Q: What does HSE06 hybrid DFT give for Cs6OTe2 in Fm-3m?
A: The conduction-band effective mass is 0.33 m₀.

Task: estimate the r2SCAN meta-GGA result for CdHfN2 in R-3m (on the lattice of MgHfN2).
Answer: frequency of the lowest Γ-point optical mode (negative values denote imaginary frequencies) 104.2 1/cm

Task: estimate the SOGGA result for Ge5Si in I-4m2.
Answer: calculated lowest direct band-gap energy E_dir 0.400 eV

Task: estimate the PET-OMat-S (machine-learned potential) result for Mg2HfIn in P4/mmm.
Answer: bulk modulus 65 GPa

Q: What does HSE12 give for GeTiO4 in Cc (+1% biaxial strain in the (100) plane) (remark: without LO-TO splitting)?
A: The top zone-centre optical mode is 1069 1/cm.

Task: estimate the r2SCAN meta-GGA result for anti-ThCr2Si2-type Er2BiO2.
Answer: net magnetization 1.13 Bohr magnetons per atom

Q: What does GLLB-SC give for Sr2GeSe4 in P2_1/m?
A: The calculated band gap E_g is 2.67 eV.
Experiment gives Sr2GeSe4 (Ama2) a band gap of 2.0 eV (optical).

Q: What does r2SCAN meta-GGA give for Pb3Ge2Sn in Imm2?
A: The mean density of states in a window of roughly ±0.2 eV centred on E_F is 0.198 states/eV per atom.